DFT results

In experiments on Mg3Nb6O11 (P-3m1), the volume is 11.80 Å³/atom (diffraction). We ran r²SCAN on trigonal Mg3Nb6O11 (P-3m1, no. 164) and found that its volume is 12 Å³ per atom.
We ran r²SCAN+rVV10 on hexagonal Y2ScH3Te3 (P-62m, no. 189) and found that its energy of formation is -1.3 eV per atom.
When ReO3 (Fd-3m) is calculated with PBE, the largest atomic moment is 0.38 μB, the magnetisation is 0.17 T, the size of the spin polarisation at Fermi level is 84 % and the lead of parallel spins over the best other order is 37 meV per magnetic atom.
When triclinic Na2WTcO6 (P-1, no. 2) is calculated with r²SCAN+U, the theoretical least direct gap is 0.60 eV.
We ran r²SCAN+U on Pb7Fe7F34 (P-1) and found that its density is 6.04 g/cm³ and its energy above competing phases is 4 meV/atom.
We ran r²SCAN on MgVS2 (R-3m) and found that its bulk modulus is 87 GPa.
We ran r²SCAN on ZnMn2N2 (P63/mmc) and found that its net moment is 0.0 μB per atom.
Experiment gives FeAsO4 (monoclinic, P21/c) a density of 4.32 g/cm³ (single crystal, specific gravity). We ran r²SCAN+U on tetragonal FeAsO4 (P-42_1m, no. 113) and found that its density is 5.52 g/cm³ and its energy above competing phases is 48 meV/atom.
We ran PBE on tetragonal LiY2Si2 (P4/mbm, no. 127) and found that its theoretical band gap is 0.0 eV.
When hexagonal TiTaP (P-62m, no. 189) is calculated with PBE, the net moment is 0.0 μB per atom.
When cubic Sc2PtSi (Fm-3m, no. 225) is calculated with r²SCAN, the volume is 18 Å³ per atom.
When trigonal Mo3SeCl7 (P3m1, no. 156) is calculated with rev-vdW-DF2, the largest atomic moment is 0.57 μB, the magnetisation is 0.05 T and the lead of parallel spins over the best other order is -35 meV per magnetic atom.
We ran r²SCAN on hexagonal elpasolite Cs2NaCrF6 and found that its theoretical band gap is 3.6 eV.
We ran r²SCAN on LiOsWO6 (P321) and found that its largest atomic moment is 1.06 μB, its magnetisation is 0.00 T and its lead of parallel spins over the best other order is -203.7 meV per magnetic atom.
When tetragonal AcTaO4 (I4_1/a, no. 88) is calculated with r²SCAN, the net moment is 0.0 μB per atom.
We ran r²SCAN on rhombohedral U8P3S4 (R-3m, no. 166) and found that its density is 9.91 g/cm³, its energy above competing phases is 118 meV/atom, its cohesive energy is 5.76 eV/atom and its states at Fermi level is 0.67 per eV per atom.
When hexagonal NaCaScF6 (P-6, no. 174) is calculated with r²SCAN, the bulk modulus is 94 GPa.
We ran r²SCAN on cubic Ba2InOsO6 (Fm-3m, no. 225) and found that its density is 8.03 g/cm³, its energy above competing phases is -50 meV/atom and its cohesive energy is 5.39 eV/atom.
We ran r²SCAN on BaPbHgF6 (Imm2) and found that its net moment is 0.0 μB per atom.
We ran r²SCAN on tetragonal CsScMgSb2 (I-4m2, no. 119) and found that its energy of formation is -0.9 eV per atom.
We ran r²SCAN on cubic Ti3RuH8 (Pm-3m, no. 221) and found that its density is 5.03 g/cm³, its energy above competing phases is 22 meV/atom, its cohesive energy is 3.64 eV/atom and its states at Fermi level is 0.38 per eV per atom.
We ran r²SCAN+U on triclinic AgCoF3 (P-1, no. 2) (remark: the magnetic order is undecided) and found that its net moment is 0.0 μB per atom.
When hexagonal ZrOsB (P-62m, no. 189) is calculated with r²SCAN, the density is 12.07 g/cm³, the energy above competing phases is 44 meV/atom, the cohesive energy is 7.37 eV/atom and the states at Fermi level is 0.26 per eV per atom.
We ran r²SCAN on orthorhombic Cs2TlFeO4 (C222_1, no. 20) and found that its net moment is 0.0 μB per atom.
When rhombohedral BaTh(BO3)2 (R-3c, no. 167) is calculated with HSE06, the theoretical band gap is 6.1 eV.
When rhombohedral Ta4W3Os2Cu (R-3m, no. 166) is calculated with PBE, the volume is 16 Å³ per atom.
We ran r²SCAN+U on tetragonal LiCuNiF6 (P4_2nm, no. 102) and found that its energy of formation is -2.3 eV per atom.
When clinopyroxene CaMnGe2O6 is calculated with r²SCAN+U, the volume is 12 Å³ per atom.
When monoclinic SrSeO3 (P2_1/m, no. 11) is calculated with HSE06, the theoretical least direct gap is 5.11 eV.
When tetragonal Ba3CoO5 (I4/mcm, no. 140) is calculated with r²SCAN, the density is 5.93 g/cm³ and the cohesive energy is 5.19 eV/atom.
When K2PdS6 (P42/m) is calculated with r²SCAN+rVV10, the volume is 24 Å³ per atom.
When orthorhombic NOI (Pnma, no. 62) is calculated with HSE06, the theoretical band gap is 1.8 eV.